crystal, symmetry, system, experimental value, method, remark, mean atomic volume [A^3/atom]
HgZn5Se2Te4, P3m1, -, -, Stillinger-Weber (force field), -, 27.3
CuBr, P63/mmc, -, CuBr (F-43m): volume 23.03 Å³/atom (diffraction), SevenNet-0 (machine-learned potential), -, 23.3
ordered W0.5Mo0.5N, P3m1, -, -, LDA, -, 9.8
1T-hafnium(IV) selenide, P-3m1, -, -, PBE+D3(BJ), doubtful, 24.3
Ba3Zr3In2C2, P-4m2, -, -, PBEsol, -, 24.7
L12-ordered FeAu3, -, -, -, PET-OMat-S (machine-learned potential), not the ground state, 16.8
perovskite lanthanum scandium oxide, -, -, volume 13.31 Å³/atom (diffraction), SevenNet-0 (machine-learned potential), -, 13.6
CoSe (cobalt monoselenide), P63/mmc, external pressure of 8 GPa, CoSe (P63/mmc) at ambient pressure: volume 15.12 Å³/atom (diffraction), PBEsol, -, 13.3
ordered Sr0.5Ca0.5TiO3, P4/mmm, external pressure of 8 GPa, -, PBEsol, -, 11.2
ordered CdSe0.5Te0.5, R3m, -, -, PBEsol, -, 30.9
rock-salt cerium monoxide, -, (111) in-plane biaxial strain of -1.5%, -, r2SCAN, -, 15.1
ordered Sn0.25Si0.75, R3, -, -, GFN1-xTB (tight binding), -, 23.9
ordered Ga0.75Al0.25As, P3m1, -, -, PBE, -, 23.7
chalcopyrite silver selenogallate, I-42d, -, volume 24.26 Å³/atom (diffraction), PW91, -, 25.7
ZnGa2, Fm-3m, -, -, WC, -, 17.8
zinc-blende titanium(IV) carbide, F-43m, -, TiC (Fm-3m): volume 10.13 Å³/atom (diffraction), PBEsol, -, 12.9